DFT results

Zr2HgIn3 [No. 65]
functional: DFT-r2SCAN
net magnetization: 0.00 Bohr magnetons per atom

LuOs3B2 [No. 191]
functional: DFT-PBEsol
enthalpy of formation: -0.32 eV per atom

Sc2Ge2O7 [No. 14]
functional: DFT-r2SCAN
elongation of the crystal's equilibrium form: 1.05
equilibrium crystal shape (ECS) flatness: 1.2
area fraction of the dominant facet family in the Wulff shape: 30 %
weighted surface energy γ̄ (Wulff shape): 0.97 J m-2
formation energy at a particle size of 5 nm: -2.593 eV per atom
equilibrium crystal shape (ECS) sphericity Ψ: 0.90

ScZr [No. 187]
functional: DFT-r2SCAN
bulk modulus K: 75 GPa

InZr4N3 [P63/mmc], interstitial C
functional: DFT-r2SCAN
Eb of one added C atom: -2.36 eV
ΔV on adding one C atom: 6.1 Å³
ΔM_tot of the cell on adding one C atom: 0.00 Bohr magnetons

Cs3GeTe3 [No. 15]
functional: r2SCAN+rVV10
theoretical density: 4.65 g/cm3
formation energy ΔEcp relative to the most competing phases: -66 meV per atom
E_coh: 3.00 eV per atom

MgZnSe2 [No. 115], neutral vacant zinc site (Va_Zn), zinc-rich environment
functional: r2SCAN+rVV10
formation energy E_f: 4.27 eV

Ti6Co5 [Cmmm]
functional: DFT-r2SCAN
largest atom-resolved magnetic moment: 1.36 Bohr magnetons
magnetic polarization J: 0.18 T
Fermi-level spin polarization magnitude: 44 %
magnetic energy difference ΔE = E_other − EFM (lowest-energy other order): 19 meV per magnetic atom

In5SnSb3Te [No. 1], selenium interstitial (Se_i)
functional: the study of a defect (r2SCAN+rVV10, against HSE06's band edges)
defect formation energy at mid-gap under the most favorable growth conditions: 2.00 eV
interstitial formation energy at mid-gap (elemental reference): 0.66 eV

Hg7Cd24RuTe32 [No. 215]
functional: r2SCAN+rVV10
enthalpy of formation: -0.39 eV per atom

LaHg2 [No. 191], (10-11) face
functional: RPBE
remark: relaxed again to a volume 9% larger than its try's
adsorption energy of atomic hydrogen at the GGA-RPBE level: -0.03 eV

ScAu2In [No. 225]
functional: DFT-PBEsol
cell volume per atom: 18.7 A^3/atom
lab value: volume = 18.73 Å³/atom (diffraction)

Sr2VN3 [No. 15]
functional: r2SCAN+rVV10, without spin-orbit coupling, at 300 K
conduction-band density of states effective mass: 1.30 m₀
hole DOS mass: 3.04 m₀

ZrAgIn2 [No. 123]
functional: DFT-r2SCAN
bulk modulus K: 96 GPa

Sr2PbO4 [No. 55]
functional: a calculation of effective masses (r2SCAN on HSE06's structure, without spin-orbit coupling)
conduction-band density of states effective mass: 0.40 m₀
hole DOS mass: 5.07 m₀
direction-averaged hole mass: 3.75 m₀
minimum energy separation to the next conduction band for states near the CBM: 1.03 eV
effective electron mass mn* in the direction of lowest mass: 0.34 m₀
m*e along the heaviest axis: 0.47 m₀

rocksalt PbPo, (210) face
functional: r2SCAN+rVV10
surface energy: 0.39 J m-2